Calculated properties

Crystal  Space group  Case  Method  Result  measured
KAuTe  P6_3/mmc  -  DFT (PBEsol)  GH 16.93 GPa; aggregate Young's modulus Y (VRH) 43.20 GPa; stiffness matrix element C11 97.11 GPa; stiffness matrix element C12 49.85 GPa; stiffness matrix element C13 10.60 GPa; stiffness matrix element C33 27.31 GPa  -
Pb5Se4Te  R-3m  at 6 GPa  HISS  calculated minimum direct band gap 0.584 eV  -
Sc3Al3N2O6  C2/m  -  r²SCAN+D3(BJ)-ATM  average volume per atom 10.7 Å³/atom  -
Ti2Pt2NiCuAl2  P-4m2  -  MS-PBEl  near-Fermi-level density of states (DOS, window half-width ≈ 0.2 eV) 0.609 states/eV per atom  -
wurtzite GaP  P63mc  at 1.5 GPa  DFT (r2SCAN)  average volume per atom 19.9 Å³/atom  GaP (F-43m) at ambient pressure: volume 20.24 Å³/atom (diffraction)
Ti4N2PSe  P-6m2  -  DFT (r2SCAN)  average volume per atom 12.6 Å³/atom  -
PdCu4Sn  F-43m  -  PET-OMAD-S (machine-learned potential)  formation enthalpy -0.08 eV/atom  -
WRuIrCo  Pmmm  -  hybrid DFT (HSE06)  calculated band gap 0.00 eV  -
BeCd3SeTe3  Amm2  -  DFT (r2SCAN)  average electron effective mass 0.12 mₑ  -
Pt2Au  Fmmm  -  OFR2  average volume per atom 15.8 Å³/atom  -
BiTeF  P63mc  -2% biaxial strain in the (0001) plane  DFT (r2SCAN)  length of lattice vector a 4.090 angstrom; unit cell dimension c 11.38 angstrom; volumetric mass density 7.162 g/cm3; ⟨dNN⟩ 2.679 angstrom; minimum first-shell distance around Bi 2.526 angstrom; maximum distance from Bi to its first-shell neighbors 2.526 angstrom  -
Hf2MoCu  Fm-3m  lattice parameters set to Hf2MoPd values  SCAN  near-Fermi-level density of states (DOS, window half-width ≈ 0.2 eV) 0.670 states/eV per atom; average Fermi velocity 4.296 10⁵ m/s  -
HfZrMoIr  F-43m  -  BEEF-vdW  stiffness matrix element C44 71.20 GPa; isotropically averaged Drude plasma energy 5.237 eV; ρ0λ averaged over transport directions 8.772 10⁻¹⁶ Ω m²; Poisson's ratio (Voigt–Reuss–Hill average) 0.302; longitudinal sound speed in the polycrystalline material 4.764 km/s; transverse sound velocity vt of the polycrystalline aggregate 2.536 km/s  -
HfRh  P2_1/m  -  DFT (PBEsol)  near-Fermi-level density of states (DOS, window half-width ≈ 0.4 eV) 0.617 states/eV per atom; highest phonon frequency at q = 0 for the cell used in the calculation 199.9 cm⁻¹  -
FeIr5  Cmmm  uniaxial strain ∥ [100]: +1.2%  v2-sregTM  near-Fermi-level density of states (DOS, window half-width ≈ 0.4 eV) 1.012 states/eV per atom; largest atomic spin magnetic moment 2.819 μB  -
A15 V3Pd  Pm-3n  -  optPBE-vdW  average volume per atom 14.0 Å³/atom  volume 13.96 Å³/atom (diffraction)